Calculated properties

r2SCAN meta-GGA run on Cu2PS4 [No. 121] finished: average volume per atom = 19.5 Å^3/atom
an independent-particle absorption spectrum (r2SCAN, shifted to HSE06's gap) run on CsSrP [No. 129], gap: HSE06, wavelength: 589, thickness: 500 finished: computed energy of the absorption threshold above the fundamental gap = 0.25 eV, n(589 nm) = 2.76, birefringence (λ = 589 nm) = 0.026
r2SCAN+rVV10 run on ScSb3Se6 [No. 11], neutral Sb monovacancy finished: total magnetic moment difference (cell with one vacancy minus perfect cell) = 0.00 μB
r2SCAN meta-GGA run on Cs2BaP2O6 (11-20) [No. 166] finished: surface energy σ = 0.58 J m-2
optB86b-vdW run on PbTe3 [P21/m] finished: computed direct band gap = 0.33 eV
r2SCAN+D4 run on AsPO4 [No. 62] finished: average volume per atom = 12.5 Å^3/atom; vs experimental value: volume 12.71 Å³/atom (diffraction)
r2SCAN meta-GGA run on HfRhCu2 [I4/mmm], (111) surface finished: E_vac − EF = 4.32 eV
revTPSS run on Ho3Co4Ga4 [No. 217] finished: E_f = -0.47 eV atom⁻¹